DFT results

[LDA] orthorhombic Pt₂Zr₂SiGe₃ (space group Pmm2): ΔHf = -0.67 eV per atom
[r2SCAN+D4] triclinic Cd₃Br₄Cl₂ (space group P1̄), free-standing 2D crystal, 2 ML (remark: doubtful): hole effective mass (harmonic mean over directions) = 1.633 m₀
[GGA-PBEsol] orthorhombic Ni₃CoZr₂Si₄ (space group C222): calculated band gap = 0.00 eV
[HSE06@PBE] Pb3SSeTe (space group P3m1), neutral S-on-Se antisite, 24-atom cell: calculated largest eigenvalue gap in the neighborhood of the Fermi level = 0.900 eV, calculated energy separation between the highest filled and lowest empty states = 0.900 eV
[GGA-PBE] tetragonal MoTaN (space group P4/nmm): average volume per atom = 12.5 Å^3/atom; vs lab value: volume 12.34 Å³/atom (diffraction)
[GGA-PBEsol] MoO3 (space group Pm-3m), neutral Mo interstitial, 32-atom cell: near-Fermi-level density of states (DOS, window half-width ≈ 0.4 eV) = 0.384 states/eV per atom
[GGA-PBEsol] Ge2Si (space group P3m1), (11-20) surface, 7.9 Å film, hydrogen-capped: nucleus-to-nucleus film thickness excluding hydrogen atoms = 5.968 Å, d_min (non-H atoms only) = 2.390 Å
[BLYP] V3Cr (space group Fm-3m): average volume per atom = 13.3 Å^3/atom
[LDA] 1T-platinum diselenide (space group P3̄m1) (remark: doubtful: the average over energy may be far from the value at the Fermi level itself, and can even change the other way): near-Fermi-level density of states (DOS, window half-width ≈ 0.4 eV) = 0.272 states/eV per atom
[GGA-PBE] K2Ge2CS (space group P3m1), (11-20) surface, 7.0 Å film: IP = 1.67 eV
[LDA] MgZnO2 (space group R-3m), (11-20) surface, 7.4 Å film: ⟨dNN⟩ = 2.017 Å, film thickness t from the outermost nuclear positions = 5.856 Å, minimum nearest-neighbour distance = 1.979 Å
[PET-MAD-S 1.6 (machine-learned potential)] HfTiN2 (space group P-6m2): ΔHf = -1.89 eV per atom
[GGA-PBE] Sn3Ge3N8 (space group P-6), neutral Sn vacancy, 28-atom cell: net spin magnetization integrated over the cell = 4.001 μ_B
[r2SCAN+D3(BJ)] NaCl-type strontium sulfide, S-site N, 1 of 27 replaced (remark: doubtful: it includes the strain energy of another functional's geometry): substitutional energy = 5.47 eV
[MS2] monoclinic rhodium silicide (RhSi) (space group P2₁/c), (001) surface plane, t_film = 5.1 Å: near-Fermi-level density of states (DOS, window half-width ≈ 0.2 eV) = 0.404 states/eV per atom
[MS2] Cr₂I₂ClBr₃, free-standing 2D crystal (remark: doubtful): electron effective mass = 6.75 m₀
[GGA-PBEsol] InAlN2 (space group P3m1), neutral N vacancy (next to 3 Al and 1 In), 36-atom cell: mean radial displacement of the defect's first coordination shell (positive outward) = 0.081 Å, maximum atomic displacement in the host lattice = 0.345 Å
[WC] GeSiO4 (space group Cmmm), (100) surface, 12.1 Å film: calculated smallest valence-to-conduction band gap at the same k-point = 2.720 eV
[GGA-PBE] (010) monoclinic ordered Al₀.₇₅Ga₀.₂₅P surface (space group Cm), t_film = 3.9 Å: calculated band gap = 2.16 eV
[GGA-PBE] orthorhombic Pt₂W (space group Immm), neutral Pt on the W site, Pt-rich case, periodic cell with 27 atoms (remark: doubtful: it includes the strain energy of another functional's geometry): ΔEf = -0.03 eV
[r²SCAN] tetragonal Al₁₂AgCuAu₂La₄ (space group I4mm): near-Fermi-level density of states (DOS, window half-width ≈ 0.4 eV) = 0.259 states/eV per atom
[r²SCAN] tetragonal TiSrBaO₄ (space group I4mm) (remark: doubtful: it includes the strain energy of another functional's geometry): ΔHf = -3.31 eV per atom; vs lab value: TiSrBaO4 (phase not stated): formation enthalpy -2276.1 kJ/mol
[PET-OMAD-S (machine-learned potential)] monoclinic GeSi₃C₃Sn (space group Pm) (remark: doubtful: it relaxed to a cell whose proportions differ from the given one's by over 8%): arithmetic mean of the Voigt and Reuss shear moduli = 62.04 GPa, isotropic Young's modulus in the Voigt–Reuss–Hill (VRH) scheme = 161.5 GPa
[PET-MAD-S 1.6 (machine-learned potential)] orthorhombic thorium digermanide (ThGe₂) (space group Cmcm): ΔHf = -0.66 eV per atom